{"compound": "Ca₂OsBiO₆", "space_group": "R3̄", "system": "-1% equibiaxial strain in (0001)", "method": "HSE12", "net spin moment [Bohr magnetons per atom]": 0.30}
{"compound": "RhNiCu₃Al₅", "space_group": "P4mm", "method": "hybrid DFT (HSE06)", "theoretical VBM–CBM gap [eV]": 0.00}
{"compound": "TaCrAl₆", "space_group": "P4/mmm", "method": "DFT (r2SCAN)", "remark": "doubtful", "E_f [eV per atom]": -0.27}
{"compound": "Sr3Hg2P4", "space_group": "C2/m", "method": "SOGGA", "E_f [eV per atom]": -0.73}
{"compound": "Au₃InSb₂", "space_group": "Cmcm", "system": "+2% [100] uniaxial strain", "method": "DFT (r2SCAN)", "power reflection coefficient at 589 nm [%]": 78.01, "real refractive index (589 nm)": 1.799, "imaginary part of the refractive index at 589 nm": 4.989, "imaginary part of the refractive index at 193 nm": 1.818}
{"compound": "CsMg4PAs2", "space_group": "P4/mmm", "method": "hybrid DFT (HSE06)", "mean atomic volume [Å³/atom]": 26.3}
{"compound": "Y₃Al₅O₁₂ garnet", "method": "DFT (r2SCAN)", "E_f [eV per atom]": -3.58, "lab value": "formation enthalpy = -7177 kJ/mol (298 K, calorimetry)"}
{"compound": "MnPt2Al4", "space_group": "R-3m", "method": "PBEsol+DMFT", "largest lasting magnetic moment of any d shell in the paramagnetic regime [Bohr magnetons]": 2.222, "maximum instantaneous local moment of a d shell [Bohr magnetons]": 2.716}
{"compound": "MgBeZn₂O₄", "space_group": "I4̄2m", "method": "rMS-RPBEl", "E_f [eV per atom]": -1.87}
{"compound": "MgZn₅Se₂Te₄", "space_group": "P3m1", "method": "MVS", "remark": "doubtful: the result may have an error that comes from the set-up or the analysis", "conduction-band effective mass [m_0]": 0.27}
{"compound": "Ba₈Cu₃Au₃Zn₂", "space_group": "Fmm2", "system": "ordered Fmm2 structure with 25% unlike-atom pairs", "method": "DFT (r2SCAN)", "E_f [eV per atom]": -0.33}
{"compound": "PdCuSn4", "space_group": "P4/mmm", "method": "DFT (r2SCAN)", "mean atomic volume [Å³/atom]": 22.4}
{"compound": "Cu2Ni3Sn2", "space_group": "Cm", "method": "DFT (r2SCAN)", "D(E) averaged from about 0.2 eV below to about 0.2 eV above E_F [states/eV per atom]": 0.614}
{"compound": "AsOF", "space_group": "P2₁", "system": "starting from the P21 structure", "method": "DD-r²SCANH", "theoretical VBM–CBM gap [eV]": 6.58}
{"compound": "Ni2Cu2Al3", "space_group": "I4mm", "system": "+1.2% biaxial strain in the (001) plane", "method": "DFT-PBEsol", "D(E) averaged from about 0.2 eV below to about 0.2 eV above E_F [states/eV per atom]": 0.339, "elastic strain energy [meV/atom]": 1.172, "mean in-plane stress σ_∥ (positive = tensile) [GPa]": 1.640}
{"compound": "SrCuSF", "space_group": "P4/nmm", "system": "-2.4% [001] uniaxial strain", "method": "DFT-PBEsol", "remark": "doubtful", "harmonic mean of the directional hole effective masses [m_0]": 0.865}
{"compound": "Ca₅Bi₂O₂", "space_group": "P4/mmm", "system": "+1.2% equibiaxial strain in (001)", "method": "evGW0@r²SCAN", "theoretical VBM–CBM gap [eV]": 2.23}
{"compound": "CrF6", "space_group": "R-3", "system": "-0.75% biaxial strain in the (11-20) plane", "method": "r²SCAN+rVV10", "remark": "doubtful: two programs disagree under rev-vdW-DF2", "mean atomic volume [Å³/atom]": 11.6}
{"compound": "wurtzite MgTe", "space_group": "P6₃mc", "system": "-1.5% [112̄0] uniaxial strain", "method": "hybrid DFT (HSE06)", "theoretical VBM–CBM gap [eV]": 3.27, "lab value": "unstrained MgTe (β, wurtzite, P63mc): band gap = 3.49 eV (direct)"}
{"compound": "SiI₃At", "space_group": "Pmn2₁", "method": "r²SCAN+D3(BJ)", "harmonic mean of the directional hole effective masses [m_0]": 1.051}
{"compound": "ordered Sn₀.₄₃₇₅Ge₀.₄₃₇₅Si₀.₁₂₅", "space_group": "P3m1", "method": "DFT-PBEsol", "E_f [eV per atom]": 0.07}
{"compound": "FeBi2F8", "space_group": "C2/m", "system": "+1% biaxial strain in the (001) plane", "method": "r²SCAN+rVV10", "net spin moment [Bohr magnetons per atom]": 0.36}
{"compound": "MnRhCoGe", "space_group": "F4̄3m", "system": "+2% [111] uniaxial strain", "method": "DFT-PBEsol", "net spin moment [Bohr magnetons per atom]": 1.25, "lab value": "MnRhCoGe (LiMgPdSn-type (Y-type) cubic Heusler, F-43m): saturation moment per atom = 1.225 μB (5 K, vibrating sample magnetometry up to 50 kOe)"}
{"compound": "2H-WTe2", "space_group": "P63/mmc", "system": "+0.75% uniaxial strain along [11-20]", "method": "rev-vdW-DF2", "theoretical smallest valence-to-conduction band gap at the same k-point [eV]": 0.974}